Calculated properties

monoclinic CdCu₂GeTe₃S (space group Cm)
functional: HSE06
calculated band gap: 0.76 eV

monoclinic Al₂CaO₄ (space group P2₁)
functional: HSE06
calculated band gap: 6.08 eV

monoclinic SnZn₂GeN₄ (space group Pc)
functional: HSE06
calculated band gap: 2.19 eV

hexagonal W₂N₃ (space group P6₃/mmc)
functional: HSE06
calculated band gap: 0.00 eV

trigonal HfZnN₂ (space group P3m1)
functional: r²SCAN
calculated band gap: 2.65 eV

trigonal Cs₄TeO₈Se (space group P3m1), nonmagnetic calculation
functional: HSE06
calculated band gap: 4.99 eV

Ca3MgPt8 (space group R3m)
functional: r²SCAN
calculated band gap: 0.00 eV

monoclinic Ga₇BN₈ (space group Cm)
functional: HSE06
calculated band gap: 3.43 eV

face-centered cubic Mg, nonmagnetic calculation
functional: r²SCAN
calculated band gap: 0.00 eV
experimental value: Mg (P63/mmc): band gap 0 eV (a metal, no gap)

triclinic CrSr₁₆Si₇O₃₂ (space group P1)
functional: r2SCAN0
calculated band gap: 5.39 eV

Cd2GeO4 (space group R-3)
functional: HSE06
calculated band gap: 2.84 eV
experimental value: Cd2GeO4 (Pnma): band gap 3.15 eV (powder, photoelectrolysis spectra)

layered perovskite Sr2MoO4 (space group I4/mmm)
functional: r2SCAN+rVV10
calculated band gap: 0.00 eV
experimental value: band gap 0 eV (a metal, no gap)

ErZn12 (space group I4/mmm)
functional: r²SCAN
remark: 4f levels left out
calculated band gap: 0.00 eV

cubic SnIrTi (space group F4̄3m)
functional: r²SCAN
calculated band gap: 0.00 eV

orthorhombic FeZrGe₂ (space group Pbam)
functional: r²SCAN
calculated band gap: 0.00 eV

orthorhombic GdNa₂Cl₅ (space group Pnma)
functional: HSE06
calculated band gap: 5.79 eV

tetragonal In₂AgAsTe₂ (space group I4̄m2)
functional: HSE06
calculated band gap: 0.49 eV

tetragonal BeCdS₂ (space group I4̄2d)
functional: DD-r2SCANH with spin-orbit coupling
calculated band gap: 4.14 eV

orthorhombic Ba₃ScCO₃F₇ (space group Cmcm)
functional: HSE06
calculated band gap: 7.17 eV

Mg3NF3 (space group Pmmm)
functional: HSE06
calculated band gap: 3.50 eV

AgGa5Se8 (space group Amm2)
functional: HSE06
calculated band gap: 1.23 eV

fergusonite-type TaSmO₄
functional: HSE06
remark: 4f levels left out
calculated band gap: 5.71 eV
experimental value: optical gap 3.68 eV (diffuse reflectance)

rhombohedral CdMgO₂ (space group R3̄m)
functional: r2SCAN+rVV10
calculated band gap: 2.07 eV

monoclinic AuMg₄Ca₇O₁₂ (space group Cm)
functional: PBE0
calculated band gap: 2.96 eV